LAK predicts that K2Sn2S5 (C2/c) (on the r2SCAN+rVV10 structure) has a calculated band-gap energy of 2.2 eV. Measurements on it find a band gap of 2.36 eV (monoclinic). rev-vdW-DF2 predicts that TlAsS2 (P21/c) has a volume of 26 Å^3/atom. Experimentally, it has a volume of 25.86 Å³/atom (diffraction). HSEsol gives rocksalt CaO a calculated band-gap energy of 5.2 eV. Experimentally, it has a band gap of 6.9 eV (direct, optical). PBEsol+U gives T′-CuNd2O4 (I4/mmm) (remark: of the electrons alone, at long wavelengths, on the crystal relaxed again in that, with a U of 7 eV on Cu) a RI of 2.63 and a double refraction of 0.705. r2SCAN predicts that NaClO3 (P213) has an elastic stiffness c33 of 60.7 GPa, an elastic stiffness c44 of 13.4 GPa and an elastic stiffness c66 of 13.4 GPa. In the lab, it shows a C44 of 11.73 GPa (single crystal, 299 K). rev-vdW-DF2 gives orthorhombic H2O2Sr (Pnma) a volume of 12 Å^3/atom. r2SCAN gives L21 GeRu2V a ΔH_f of -0.4 eV per atom. r2SCAN+D4 predicts that Li4GeS4 (Pnma) has a volume of 18 Å^3/atom. Measurements on Li4GeS4 (Pnma) find a volume of 18.59 Å³/atom (diffraction). MS2 gives Er3Al5O12 (Ia-3d) a lattice constant a of 11.912 angstrom. Experiment gives it a = 11.983 Å (295 K, diffraction). r2SCAN predicts that hexagonal ordered Mg0.75Cd0.25 (P63/mmc) has a ΔH_f of -0.1 eV per atom. Measurements on it find a formation enthalpy of -22.6 kJ/mol for CdMg3 (298 K). r2SCAN with spin-orbit coupling, by independent particles and with the shift to HSE06's gap gives rocksalt IK (at the r2SCAN+rVV10 geometry) an ion-clamped dielectric constant of 2.97. As measured, IK (Fm-3m) has an electronic permittivity of 2.7. r2SCAN predicts that trigonal Ge2Sr (P-3m1) has a volume of 25 Å^3/atom. In experiments on it, the volume is 25.11 Å³/atom (diffraction). BEEF-vdW gives dolomite C2CaMgO6 a calculated minimum vertical gap between the valence and conduction bands of 5.60 eV. r2SCAN gives Gd2O3 (Ia-3) a site-resolved spin magnetic moment of Gd of 6.86 μ_B. r2SCAN predicts that omeiite (OsAs2) (Pnnm) has a volume of 17 Å^3/atom. As measured, OsAs2 (Pnnm) has a volume of 16.82 Å³/atom (diffraction). HSEsol predicts that Zr2Ag (I4/mmm) has a ΔH_f of -0.1 eV per atom. HSE06+D3 predicts that trigonal Mn4Nb2O9 (P-3c1) (remark: D3 may have made this false) has a site-resolved spin magnetic moment of Mn of 4.19 μ_B. In the lab, it shows an ordered moment of 5 μB (trigonal, for Mn, 4.2 K). PBE0 predicts that sillenite Bi12O20Si has a calculated minimum vertical gap between the valence and conduction bands of 4.68 eV. HSE06+D3 predicts that RbCoF3 (Pm-3m) has a calculated minimum vertical gap between the valence and conduction bands of 5.10 eV. SCAN gives orthorhombic Ag2O2Pd (Immm) a calculated minimum vertical gap between the valence and conduction bands of 1.17 eV. DD-RSH-CAM with spin-orbit coupling predicts that triclinic Cs2In2O16Te6 (P-1) (r2SCAN-optimized structure) has a calculated band-gap energy of 5.8 eV. BLYP predicts that spinel CdCr2S4 has a net magnetization of 0.9 μ_B/atom. In experiments on it, the saturation moment per atom is 0.8286 μB (single crystal, 4.5 K, SQUID magnetometry at 1 T). vdW-DF2 gives orthorhombic FeKO2 (Pbca) a volume of 16 Å^3/atom. Measurements on FeKO2 (Pbca) find a volume of 15.55 Å³/atom (diffraction). r2SCANh predicts that monoclinic NbO6Sr2Yb (P21/c) has a site-resolved spin magnetic moment of Yb of 0.97 μ_B.